Simulation summary

HSE gives a (110)-oriented surface of Cu2CdGeTeSe3 (space group Cm, monoclinic) (top layer a half-occupied layer of Cd, then Se, from the bulk band edges) an electron affinity of 4.69 eV.
r2SCAN+U predicts that the (001) surface of Sr2TaMoO6 (space group I4/m) (ending in TaMoO4 over Sr2O2, from the bulk band edges) has an electron affinity of 1.69 eV.
r²SCAN predicts that the (001) surface of Ag3SbF12 (space group P-1) (ending in half a plane of F over F and 2 F, from the bulk band edges) has an electron affinity of 8.73 eV.
r2SCAN+rVV10 gives the (001) surface of Ba3Se4I2 (space group C2/c) (ending in half a plane of Se over I, from the bulk band edges) an electron affinity of 3.81 eV.
HSE predicts that a (100)-oriented surface of beta-K2SO4-type Cs2ZnCl4 (top layer Cs, then 2 Cl, Cl, Zn and Cs, from the bulk band edges) has an electron affinity of 1.52 eV.
HSE gives the (001) surface of IrSbS (space group Pca21) (ending in S over Ir, from the bulk band edges) an electron affinity of 3.76 eV.
r²SCAN predicts that the (101) surface of Cs2CrO4 (space group Pnma) (ending in O over O, from the bulk band edges) has an electron affinity of 3.11 eV.
HSE gives a (100)-oriented surface of baylissite (K2Mg(CO3)2·4H2O) (top layer H, then O, from the bulk band edges) an electron affinity of -0.09 eV.
HSE predicts that a (10-1)-oriented surface of CuIrF6 (space group P-1, triclinic) (top layer a half-occupied layer of F, then 2 F, CuIr, 2 F, 2 F, 2 F, CuIr, 2 F, 2 F, 2 F, CuIr, 2 F and 2 F, from the bulk band edges) has an electron affinity of 6.51 eV.
HSE gives a (001)-oriented surface of BaCu(PO4)F (space group P212121, orthorhombic) (top layer BaO, then O, from the bulk band edges) an electron affinity of 2.13 eV.
r2SCAN+rVV10 predicts that a (0001)-oriented surface of γ-InSe (space group R3m, rhombohedral) (top layer Se, then In, from the bulk band edges) has an electron affinity of 4.70 eV. Experiment gives InSe (layered, R3m) an electron affinity of 4.45 eV (few layers).
HSE gives a (001)-oriented surface of SbO(PO4) (space group C2/c, monoclinic) (top layer a half-occupied layer of Sb, then O, from the bulk band edges) an electron affinity of 3.98 eV.
r²SCAN predicts that a (100)-oriented surface of Zn2BeO3 (space group Imm2, orthorhombic) (top layer Zn2BeO3, then Zn2BeO3, from the bulk band edges) has an electron affinity of 3.80 eV.
r2SCAN+U predicts that the (01-12) surface of CrMoF6 (space group R-3) (ending in F over 2 F, from the bulk band edges) has an electron affinity of 4.91 eV.
r2SCAN+rVV10 gives the (103) surface of Cu2MgSnTe4 (space group I-4) (ending in Te over Mg, from the bulk band edges) an electron affinity of 4.52 eV.
r2SCAN+rVV10 predicts that the (10-14) surface of CdS (space group R3m) (ending in Cd over Cd and S, from the bulk band edges) has an electron affinity of 4.15 eV. When CdS (P63mc) is measured, the electron affinity is 4.5 eV (n-type).
r2SCAN+rVV10 predicts that the (100) surface of Cs4Re6(CN)4S9 (space group P-1) (ending in 2 N over 2 Cs, from the bulk band edges) has an electron affinity of 2.84 eV.
HSE predicts that a (110)-oriented surface of WSi2O6 (space group C2/c, monoclinic) (top layer O, then WO, from the bulk band edges) has an electron affinity of 3.49 eV.
r²SCAN predicts that the (001) surface of CuCrSnS4 (space group Imma) (ending in Cu over Cr2S4, from the bulk band edges) has an electron affinity of 4.75 eV.
r2SCAN+rVV10 predicts that a (101)-oriented surface of Ca5SnTe6 (space group C2/m, monoclinic) (top layer Ca3SnTe4 (out of Ca5SnTe6), then Ca5SnTe6, from the bulk band edges) has an electron affinity of 2.89 eV.
HSE gives a (100)-oriented surface of Ca2TiO4 (space group I4/mmm, tetragonal) (top layer Ca2TiO4, then Ca2TiO4, from the bulk band edges) an electron affinity of 2.26 eV.
r²SCAN predicts that a (110)-oriented surface of CuIrSiS4 (space group Imma, orthorhombic) (top layer a half-occupied layer of Cu, then 2 S, from the bulk band edges) has an electron affinity of 4.24 eV.
r²SCAN predicts that a (0001)-oriented surface of BaGa4O7 (space group P63/m, hexagonal) (top layer BaO, then Ga, from the bulk band edges) has an electron affinity of 0.77 eV.
r2SCAN+rVV10 gives the (111) surface of TlI (space group Cmcm) (ending in Tl over I, from the bulk band edges) an electron affinity of 3.24 eV. Experimentally, TlI (Cmcm) has an electron affinity of 3 eV.